Relaxed structures from a DFT study of Ca on Zr's site in ZrSiO4 (I41/amd)

They can include metastable forms and reference structures, such as a clean host or a free molecule. Learned potentials proposed many of the starting structures, and made any amorphous part.

A periodic cell (CaO64Si16Zr15, charge -1, net moment 1 μB), relaxed in HSE06 with forces of up to 0.21 eV/Å left:
96
Lattice="6.6226 -6.6226 5.988 6.6226 6.6226 5.988 -6.6226 -6.6226 5.988" pbc="T T T"
O -1.221 -1.678 2.671
O 1.221 -1.678 2.671
Si 0 -1.66 3.739
Zr 3.301 1.65 3.73
O 3.293 -0.439 4.148
O 3.307 -2.873 4.153
O 0 -2.894 4.795
O 0 -0.436 4.802
Si 3.266 -1.654 5.237
Zr 0.001 -4.97 5.282
O -4.52 -4.979 5.651
O -2.092 -4.965 5.665
O 2.092 -4.965 5.665
O 4.521 -4.979 5.651
O 4.569 1.611 5.706
O 2.118 1.653 5.654
O 2.017 -1.664 6.271
O 4.409 -1.631 6.351
Si -3.314 -4.969 6.734
Si 3.314 -4.969 6.734
Ca 6.623 -1.753 6.721
Zr 0 -1.645 6.742
Si 3.318 1.648 6.745
Zr 6.623 4.988 6.716
O 6.623 -3.9 7.121
O 0.001 -3.747 7.146
O 6.623 2.919 7.148
O 6.624 -6.276 7.202
O 0 -6.172 7.169
O 6.622 0.516 7.228
O -3.317 -6.186 7.806
O 3.318 -6.187 7.806
O -3.313 -3.764 7.818
O 3.313 -3.764 7.818
O 3.297 0.448 7.832
O 3.313 2.873 7.806
Zr -3.308 -8.281 8.228
Zr 3.308 -8.281 8.228
Si 0.001 -4.95 8.229
Si 6.623 -5.032 8.239
Zr 3.348 -1.659 8.216
Si 6.622 1.81 8.295
O -1.221 -8.263 8.619
O 1.222 -8.262 8.619
O -1.22 -1.643 8.647
O 1.221 -1.643 8.647
O 5.339 -1.645 8.793
O 7.906 -1.645 8.793
O 5.409 -4.989 9.324
O 7.838 -4.989 9.324
O -1.226 -4.926 9.289
O 1.227 -4.926 9.29
O 5.392 1.689 9.308
O 7.853 1.689 9.307
Si 0 -8.264 9.709
Zr 3.324 -4.972 9.716
Si 0 -1.637 9.716
Zr 3.274 1.648 9.737
Zr 9.971 1.647 9.738
Si 6.623 -1.649 9.756
O 3.316 -9.495 10.142
O 3.331 -7.062 10.137
O 3.274 -2.899 10.175
O 9.972 -2.9 10.175
O 3.286 -0.434 10.167
O 9.96 -0.434 10.167
O 0 -9.562 10.652
O 0 -6.979 10.68
O 0 -2.867 10.782
O 6.623 -2.875 10.84
O 0 -0.43 10.803
O 6.623 -0.42 10.84
Zr 0 -4.966 11.146
Zr 0 -11.547 11.236
Si 3.357 -8.277 11.226
Zr 6.622 -4.965 11.23
Si 3.304 -1.662 11.223
Si 9.942 -1.662 11.223
O 4.505 -4.969 11.642
O 2.055 -5.012 11.692
O 2.214 -8.253 12.34
O 4.606 -8.287 12.26
O 2.095 -1.663 12.308
O 4.524 -1.658 12.293
O 8.721 -1.659 12.293
O 11.151 -1.663 12.308
Si 3.305 -4.975 12.732
Zr 6.623 -1.654 12.727
O 6.623 -6.169 13.125
O 6.623 -3.751 13.149
O 3.326 -6.173 13.819
O 3.309 -3.75 13.794
Zr 3.276 -8.28 14.205
Si 6.623 -4.969 14.219
O 5.399 -4.993 15.278
O 7.846 -4.994 15.278

A periodic cell (CaO64Si16Zr15), relaxed in DD-RSH-CAM with forces of up to 0.12 eV/Å left:
96
Lattice="6.6226 -6.6226 5.988 6.6226 6.6226 5.988 -6.6226 -6.6226 5.988" pbc="T T T"
O -1.193 -1.703 2.653
O 1.227 -1.668 2.725
Si -0.02 -1.675 3.756
Zr 3.31 1.636 3.762
O 3.296 -2.849 4.156
O 3.271 -0.443 4.165
O -0.092 -2.868 4.85
O -0.099 -0.473 4.838
Zr -0.011 -4.98 5.244
Si 3.209 -1.651 5.245
O 4.508 -4.947 5.646
O -4.506 -4.954 5.664
O -2.1 -4.94 5.677
O 2.09 -4.91 5.652
O 2.108 1.643 5.675
O 4.527 1.638 5.655
O 1.952 -1.669 6.258
O 4.336 -1.617 6.36
Si 3.304 -4.932 6.72
Zr -0.014 -1.673 6.736
Si 3.326 1.643 6.741
Si -3.309 -4.941 6.752
Ca 6.456 -1.737 6.84
Zr 6.668 4.969 6.758
O 6.656 -3.914 7.135
O 6.611 0.566 7.07
O 6.623 -6.279 7.223
O 0.042 -6.183 7.167
O -0.052 -3.765 7.191
O 6.643 2.927 7.181
O -3.291 -6.157 7.826
O 3.308 -6.157 7.757
O -3.344 -3.739 7.844
O 3.308 -3.741 7.822
O 3.296 0.452 7.835
O 3.351 2.86 7.796
Zr 3.374 -8.272 8.153
Si 6.616 1.675 8.223
Zr -3.298 -8.262 8.265
Si 0.013 -4.987 8.254
Si 6.639 -5.035 8.256
Zr 3.338 -1.632 8.263
O 1.277 -8.422 8.547
O 1.217 -1.659 8.647
O -1.142 -8.178 8.731
O -1.197 -1.655 8.654
O 7.916 -1.669 8.746
O 5.347 -1.663 8.833
O 5.426 -4.962 9.328
O 7.835 -5.022 9.349
O 1.231 -4.947 9.314
O 5.41 1.651 9.31
O 7.816 1.67 9.315
O -1.166 -5.063 9.368
Si 0.129 -8.48 9.655
Zr 3.332 -4.909 9.708
Si 0.025 -1.65 9.727
Zr 3.301 1.652 9.732
Zr 9.933 1.684 9.729
Si 6.651 -1.665 9.755
O 3.442 -7.009 9.993
O 3.26 -9.457 10.104
O 3.297 -2.851 10.193
O 10.013 -2.871 10.189
O 3.294 -0.424 10.195
O 9.992 -0.434 10.186
O -0.033 -9.645 10.683
O 0.668 -7.249 10.755
O 0.019 -2.86 10.806
O 6.667 -2.871 10.849
O 0.023 -0.461 10.814
O 6.665 -0.453 10.838
Si 3.215 -8.171 11.045
Zr 6.618 -4.977 11.245
Si 9.983 -1.651 11.242
Zr -0.002 -11.617 11.262
Zr 0.039 -4.876 11.283
Si 3.335 -1.638 11.258
O 1.656 -7.826 11.613
O 2.125 -4.939 11.646
O 4.526 -4.984 11.668
O 8.764 -1.651 12.279
O 11.188 -1.653 12.305
O 2.137 -1.647 12.35
O 4.546 -1.645 12.336
O 4.099 -8.252 12.36
Si 3.317 -4.965 12.74
Zr 6.653 -1.662 12.706
O 6.605 -6.203 13.137
O 6.595 -3.78 13.166
O 3.25 -6.173 13.821
O 3.339 -3.748 13.811
Si 6.611 -5.004 14.229
Zr 3.325 -8.261 14.369
O 5.389 -5.042 15.278
O 7.838 -5.012 15.28

A periodic cell (CaO64Si16Zr15, charge -2), relaxed in DD-RSH-CAM with forces of up to 0.11 eV/Å left:
96
Lattice="6.6226 -6.6226 5.988 6.6226 6.6226 5.988 -6.6226 -6.6226 5.988" pbc="T T T"
O -1.218 -1.656 2.68
O 1.218 -1.656 2.681
Si 0 -1.657 3.742
Zr 3.316 1.66 3.742
O 3.291 -2.864 4.152
O 3.291 -0.449 4.152
O 0.001 -2.874 4.803
O 0 -0.439 4.803
Zr -0.001 -4.965 5.241
Si 3.253 -1.656 5.239
O -4.508 -4.973 5.652
O -2.099 -4.965 5.668
O 2.099 -4.965 5.667
O 4.508 -4.972 5.652
O 2.099 1.651 5.667
O 4.509 1.659 5.652
O 2.012 -1.657 6.272
O 4.385 -1.657 6.351
Si -3.311 -4.968 6.736
Si 3.312 -4.968 6.736
Ca 6.623 -1.656 6.736
Si 3.312 1.655 6.735
Zr 6.623 4.966 6.721
Zr 0 -1.656 6.751
O 6.623 -3.894 7.12
O 6.623 0.582 7.121
O 6.623 -6.267 7.199
O 0.001 -6.172 7.167
O 0.001 -3.765 7.15
O 6.623 2.954 7.201
O -3.315 -6.181 7.805
O 3.315 -6.18 7.805
O -3.307 -3.771 7.82
O 3.307 -3.771 7.82
O 3.307 0.458 7.819
O 3.315 2.867 7.804
Zr -3.314 -8.28 8.227
Zr 3.315 -8.28 8.23
Si 0 -4.962 8.238
Si 6.623 -5.026 8.233
Zr 3.357 -1.656 8.219
Si 6.623 1.713 8.234
O -1.215 -8.279 8.612
O 1.215 -8.279 8.612
O -1.213 -1.657 8.658
O 1.214 -1.657 8.658
O 5.339 -1.657 8.811
O 7.907 -1.657 8.812
O 5.416 -4.988 9.319
O 7.83 -4.988 9.319
O -1.223 -4.943 9.29
O 1.223 -4.943 9.29
O 5.414 1.675 9.319
O 7.832 1.675 9.319
Si 0 -8.279 9.7
Zr 3.307 -4.963 9.733
Si 0 -1.657 9.73
Zr 3.307 1.65 9.729
Zr 9.94 1.65 9.728
Si 6.623 -1.656 9.76
O 3.332 -9.487 10.141
O 3.332 -7.071 10.14
O 3.287 -2.879 10.169
O 9.959 -2.879 10.169
O 3.287 -0.434 10.17
O 9.959 -0.434 10.17
O 0 -9.563 10.649
O 0 -6.995 10.648
O 0 -2.87 10.802
O 6.623 -2.872 10.847
O 0 -0.444 10.802
O 6.623 -0.441 10.848
Zr 0.001 -11.545 11.241
Si 3.37 -8.279 11.226
Zr 0.001 -5.014 11.242
Zr 6.622 -4.971 11.233
Si 3.306 -1.657 11.222
Si 9.94 -1.656 11.222
O 2.114 -4.963 11.641
O 4.525 -4.971 11.656
O 2.238 -8.279 12.339
O 4.611 -8.279 12.259
O 2.107 -1.656 12.308
O 4.516 -1.656 12.292
O 8.73 -1.656 12.292
O 11.138 -1.656 12.309
Si 3.312 -4.968 12.724
Zr 6.622 -1.658 12.723
O 6.624 -6.172 13.139
O 6.623 -3.763 13.156
O 3.316 -6.165 13.807
O 3.308 -3.755 13.792
Zr 3.266 -8.278 14.205
Si 6.623 -4.974 14.226
O 5.4 -4.992 15.278
O 7.846 -4.992 15.278

A periodic cell (CaO64Si16Zr15, charge -1, net moment 1 μB), relaxed in DD-RSH-CAM with forces of up to 0.15 eV/Å left:
96
Lattice="6.6226 -6.6226 5.988 6.6226 6.6226 5.988 -6.6226 -6.6226 5.988" pbc="T T T"
O -1.214 -1.68 2.673
O 1.214 -1.679 2.673
Si 0 -1.658 3.741
Zr 3.299 1.652 3.729
O 3.293 -0.446 4.149
O 3.309 -2.864 4.153
O 0 -2.884 4.793
O 0 -0.438 4.8
Si 3.264 -1.653 5.237
Zr 0 -4.967 5.283
O -4.516 -4.977 5.65
O -2.101 -4.966 5.67
O 2.101 -4.966 5.67
O 4.516 -4.977 5.65
O 4.565 1.615 5.699
O 2.128 1.653 5.655
O 2.02 -1.66 6.265
O 4.398 -1.635 6.353
Si -3.316 -4.968 6.734
Si 3.317 -4.968 6.734
Ca 6.623 -1.759 6.724
Zr 0.001 -1.648 6.74
Si 3.325 1.65 6.741
Zr 6.623 4.984 6.715
O 6.623 -3.917 7.118
O 0 -3.759 7.145
O 6.623 -6.28 7.214
O 0 -6.163 7.168
O 6.623 0.511 7.248
O 6.623 2.913 7.155
O -3.321 -6.178 7.806
O 3.321 -6.178 7.806
O -3.318 -3.772 7.819
O 3.318 -3.772 7.819
O 3.311 0.458 7.83
O 3.316 2.866 7.803
Zr -3.309 -8.281 8.229
Zr 3.309 -8.281 8.228
Si 0 -4.951 8.226
Si 6.623 -5.039 8.24
Zr 3.349 -1.659 8.218
Si 6.623 1.831 8.312
O -1.211 -8.265 8.617
O 1.211 -8.265 8.618
O -1.213 -1.642 8.648
O 1.213 -1.642 8.648
O 5.343 -1.65 8.796
O 7.902 -1.65 8.796
O 5.416 -4.991 9.323
O 7.83 -4.991 9.323
O -1.216 -4.926 9.289
O 1.216 -4.926 9.29
O 5.4 1.699 9.313
O 7.846 1.699 9.313
Si 0 -8.265 9.708
Zr 3.324 -4.971 9.717
Si 0 -1.639 9.714
Zr 3.28 1.651 9.739
Zr 9.966 1.651 9.739
Si 6.623 -1.649 9.753
O 3.315 -9.487 10.141
O 3.331 -7.069 10.137
O 3.275 -2.892 10.175
O 9.97 -2.892 10.175
O 3.285 -0.439 10.167
O 9.961 -0.439 10.167
O 0 -9.557 10.653
O 0 -6.986 10.677
O 0 -2.864 10.777
O 6.623 -2.865 10.84
O 0 -0.439 10.8
O 6.623 -0.431 10.839
Zr 0 -4.967 11.135
Zr 0 -11.556 11.232
Si 3.359 -8.276 11.225
Zr 6.623 -4.964 11.231
Si 3.304 -1.661 11.221
Si 9.942 -1.661 11.221
O 4.495 -4.969 11.643
O 2.059 -5.008 11.686
O 2.226 -8.257 12.341
O 4.603 -8.283 12.253
O 2.102 -1.663 12.306
O 4.515 -1.658 12.293
O 8.731 -1.658 12.292
O 11.143 -1.663 12.306
Si 3.298 -4.973 12.729
Zr 6.623 -1.654 12.724
O 6.623 -6.16 13.124
O 6.623 -3.759 13.148
O 3.313 -6.165 13.818
O 3.307 -3.757 13.792
Zr 3.274 -8.282 14.206
Si 6.623 -4.968 14.217
O 5.406 -4.994 15.275
O 7.84 -4.994 15.276

A periodic cell (CaO64Si16Zr15, charge -1, net moment 1 μB), relaxed in HSE06:
96
Lattice="6.6226 -6.6226 5.988 6.6226 6.6226 5.988 -6.6226 -6.6226 5.988" pbc="T T T"
O -1.238 -1.656 2.691
O 1.222 -1.656 2.685
Si -0.004 -1.656 3.746
Zr 3.306 1.645 3.754
O 3.291 -0.442 4.15
O 3.291 -2.87 4.15
O -0.022 -2.877 4.814
O -0.022 -0.435 4.813
Zr -0.004 -4.971 5.244
Si 3.248 -1.656 5.235
O -4.518 -4.982 5.642
O -2.095 -4.966 5.669
O 2.092 -4.96 5.667
O 4.514 -4.965 5.654
O 2.092 1.648 5.667
O 4.514 1.652 5.654
O 2.002 -1.656 6.267
O 4.381 -1.656 6.353
Si -3.319 -4.96 6.73
Si 3.31 -4.964 6.739
Ca 6.532 -1.656 6.748
Si 3.31 1.652 6.739
Zr 6.632 4.967 6.733
Zr 0.018 -1.656 6.758
O 6.648 -3.867 7.121
O 6.648 0.555 7.121
O 6.615 -6.26 7.204
O -0.002 -6.179 7.169
O -0.007 -3.752 7.154
O 6.615 2.948 7.204
O -3.313 -6.162 7.819
O 3.313 -6.185 7.807
O 3.3 -3.758 7.822
O -3.356 -3.709 7.769
O 3.3 0.446 7.822
O 3.313 2.874 7.807
Zr -3.308 -8.279 8.23
Zr 3.309 -8.279 8.197
Si -0.007 -4.96 8.24
Si 6.624 -5.01 8.236
Zr 3.349 -1.656 8.226
Si 6.625 1.698 8.236
O -1.217 -8.279 8.624
O 1.233 -8.279 8.623
O -1.212 -1.656 8.681
O 1.225 -1.656 8.658
O 5.339 -1.656 8.804
O 7.922 -1.656 8.778
O 5.406 -4.968 9.319
O 7.839 -4.984 9.324
O -1.244 -4.929 9.287
O 1.223 -4.94 9.294
O 5.406 1.657 9.319
O 7.839 1.673 9.325
Si 0.008 -8.279 9.709
Zr 3.305 -4.934 9.726
Si 0.018 -1.656 9.745
Si 6.637 -1.656 9.749
Zr 3.305 1.623 9.725
Zr 9.929 1.667 9.742
O 3.343 -9.51 10.155
O 3.343 -7.047 10.155
O 3.285 -2.88 10.171
O 9.975 -2.88 10.17
O 3.285 -0.433 10.171
O 9.975 -0.432 10.17
O 0.01 -9.563 10.67
O 0.01 -6.994 10.669
O 0.013 -2.876 10.814
O 6.638 -2.875 10.84
O 0.013 -0.436 10.814
O 6.638 -0.437 10.84
Zr -0.002 -11.555 11.244
Si 3.466 -8.279 11.164
Zr -0.002 -5.002 11.245
Zr 6.618 -4.964 11.232
Si 3.31 -1.656 11.23
Si 9.95 -1.656 11.234
O 2.104 -4.953 11.631
O 4.528 -4.969 11.657
O 2.169 -8.279 12.234
O 4.574 -8.279 12.311
O 2.11 -1.656 12.323
O 4.527 -1.656 12.3
O 8.728 -1.656 12.293
O 11.151 -1.656 12.316
Si 3.303 -4.975 12.718
Zr 6.623 -1.656 12.724
O 6.615 -6.183 13.142
O 6.62 -3.755 13.157
O 3.266 -6.225 13.758
O 3.309 -3.773 13.807
Si 6.616 -4.974 14.228
Zr 3.312 -8.278 14.298
O 5.379 -5.006 15.275
O 7.845 -4.994 15.282
